Compound, Symmetry, System, Method, Remark, Result, experiment
intermetallic Sc₂ZnAl, P4/mmm, -, DFT-PBEsol, -, lowest optical phonon at the zone centre (negative if imaginary) 152.7 cm⁻¹, -
C₁₀H₈I₂N₂Pt, C2/c, P = 0.5 GPa, HSE06+D3, doubtful, electron effective mass 2.46 m_e, -
Ga1 Mo4 Se4 Te4, F-43m, -, DFT-PBEsol, -, volume 22.8 Å³/atom, volume 23.03 Å³/atom (diffraction)
intermetallic Au₄Cu₃, I4/mmm, -, DFT-PBEsol, without LO-TO splitting, highest zone-center phonon 217 cm-1, -